DFT results

We ran EAM (force field) on Ni3Mo in P63/mmc and found that its cell volume per atom is 11.9 Å³/atom. When Ni3Mo (Pmmn) is measured, the volume is 11.90 Å³/atom (diffraction).
We ran MACE-MPA-0 (machine-learned potential) on Ni2Co2Fe in R3m and found that its cell volume per atom is 11.2 Å³/atom.
When PtSnSe in Pca21 is calculated with DFT (PBEsol), the cell volume per atom is 20.5 Å³/atom.
We ran DFT (PBEsol) on Cu5Ag in P4/mmm and found that its cell volume per atom is 12.3 Å³/atom.
When In2Al2PSb3 in Cmm2 is calculated with MACE-MPA-0 (machine-learned potential), the cell volume per atom is 30.1 Å³/atom.
We ran DFT (PBEsol) on ordered Cd0.6Zn0.4S0.4Te0.6 in Imm2 and found that its cell volume per atom is 27.5 Å³/atom.
We ran PET-MAD-S 1.6 (machine-learned potential) on PdRb2SSe in Cmc21 and found that its cell volume per atom is 28.8 Å³/atom.
When Cr3C2 in Cmcm is calculated with DFT (r2SCAN), the cell volume per atom is 8.9 Å³/atom. In the lab, Cr3C2 (Pnma) shows a volume of 8.98 Å³/atom (diffraction).
When Bi3Ti8Hf4Sb in Cm is calculated with PET-MAD-S 1.6 (machine-learned potential), the cell volume per atom is 20.3 Å³/atom.
When Sn2MgNa6 in C2/m is calculated with MACE-MPA-0 (machine-learned potential), the cell volume per atom is 29.7 Å³/atom.
We ran DFT (r2SCAN) on ordered Mg0.5Hg0.5Se in Cm and found that its cell volume per atom is 27.9 Å³/atom.
When Nb2Te in P4/nmm is calculated with r²SCAN+D3(BJ), the cell volume per atom is 21.3 Å³/atom.